Calculated properties

## Al2Pt3Sr (P6/mmm, No. 191), tin-for-aluminum substitution, substitution level 1/12
r²SCAN results
a-axis length: 5.713 angstrom
c lattice constant: 3.927 angstrom
average distance from the impurity site to the 6 nearest atoms: 2.672 angstrom
relative change in mean atomic volume: 1.365 %

## Ga2Ni4La3 (C2/m, No. 12), cadmium-for-gallium substitution, substitution level 1/6
r²SCAN results
a-axis length: 10.19 angstrom
lattice constant b: 4.271 angstrom
c lattice constant: 8.267 angstrom
average distance from the impurity site to the 5 nearest atoms: 2.622 angstrom
relative change in mean atomic volume: 1.219 %

## Ga5Zn3 (R-3m, No. 166)
r²SCAN results
a-axis length: 6.282 angstrom
c lattice constant: 11.78 angstrom

## CaIrGa3 (I4mm)
r²SCAN results
a-axis length: 4.254 angstrom
c lattice constant: 10.64 angstrom
density ρ: 7.617 g/cm³
mean nearest-neighbor separation: 2.593 angstrom
minimum atomic pair distance r_min: 2.412 angstrom

## Bi3Se4 (R-3m, No. 166)
r²SCAN+D3(BJ) results
a-axis length: 4.321 angstrom
c lattice constant: 37.77 angstrom
observed: a = 4.23, c = 40.4 Å (powder XRD)

## GaReSi (P4/nmm, No. 129), tin-for-gallium substitution, substitution level 1/16
r²SCAN results
a-axis length: 3.200 angstrom
c lattice constant: 8.054 angstrom
average distance from the impurity site to the 14 nearest atoms: 2.884 angstrom
relative change in mean atomic volume: 1.045 %

## SnTaTi2 (P4_2/mmc, No. 131), zirconium-for-titanium substitution, substitution level 1/16
r²SCAN results
a-axis length: 5.247 angstrom
c lattice constant: 5.312 angstrom
average distance from the impurity site to the 14 nearest atoms: 3.096 angstrom
relative change in mean atomic volume: 0.975 %

## V2W2S7Se (P3m1, No. 156)
r²SCAN+D3(BJ) results
a-axis length: 3.184 angstrom
c lattice constant: 24.61 angstrom